Computed values

* D022 Al3V: PBE (remark: doubtful: it includes the strain energy of another functional's geometry) enthalpy of formation -0.30 eV per atom; vs experimental value: formation enthalpy = -111 kJ/mol (at 298 K, by calorimetry)
* PtSi in F-43m: revTPSS enthalpy of formation -0.22 eV per atom; vs experimental value: PtSi (Pnma): formation enthalpy = -120 kJ/mol (298.15 K)
* As2CuNiSr in I-4m2: PBEsol enthalpy of formation -0.61 eV per atom
* Sb2Te3 in R-3m: LDA (remark: doubtful: it includes the strain energy of another functional's geometry) enthalpy of formation -0.11 eV per atom; vs experimental value: formation enthalpy = -56.5 kJ/mol (rhombohedral, 298 K)
* Au2BiPPb in Amm2: PBE enthalpy of formation 0.12 eV per atom
* Co3PtSi4 in R3: PET-OMat-S (machine-learned potential) enthalpy of formation -0.52 eV per atom
* As3Ga2In2P in R3m: optB88-vdW enthalpy of formation -0.28 eV per atom
* Li3Al in I4/mmm: PBEsol enthalpy of formation -0.07 eV per atom
* Bi2CrFe in P-3m1: r2SCAN (remark: doubtful: it includes the strain energy of another functional's geometry) enthalpy of formation 0.34 eV per atom
* SiGe7 in P-43m: PBEsol enthalpy of formation 0.01 eV per atom
* AlLiSe2 in Pna2_1: r2SCAN enthalpy of formation -1.28 eV per atom
* GaN6Sc4Y in Cm: r2SCAN enthalpy of formation -1.77 eV per atom
* Al2MnPrSn2 in Cmcm: PBE enthalpy of formation -0.19 eV per atom
* orthorhombic perovskite InLaO3: PBE enthalpy of formation -2.52 eV per atom
* LaFe5 in P6/mmm: vdW-DF-C09 enthalpy of formation 0.10 eV per atom
* BiGe2InTe5 in P-3m1: LDA (remark: doubtful: it includes the strain energy of another functional's geometry) enthalpy of formation -0.13 eV per atom
* AlFeLa2O6 in P4/mmm: PBEsol (remark: doubtful) enthalpy of formation -2.94 eV per atom
* AsIn4Sb3 in P-43m: PBEsol enthalpy of formation -0.09 eV per atom
* Al2BInN4 in P-42m: SevenNet-0 (machine-learned potential) enthalpy of formation -0.69 eV per atom
* Hf2ZrC2N in P3m1: PBE enthalpy of formation -1.30 eV per atom
* CuMgO2 in P3m1, P3m1 order with 38% unlike pairs: MACE-MPA-0 (machine-learned potential) enthalpy of formation -1.66 eV per atom
* AuCoSn8 in C222: PBE enthalpy of formation -0.06 eV per atom
* Si4TiW in F222: PBE (remark: doubtful: it includes the strain energy of another functional's geometry) enthalpy of formation -0.42 eV per atom
* CoF6RbRh in Imma: PBE+U enthalpy of formation -2.36 eV per atom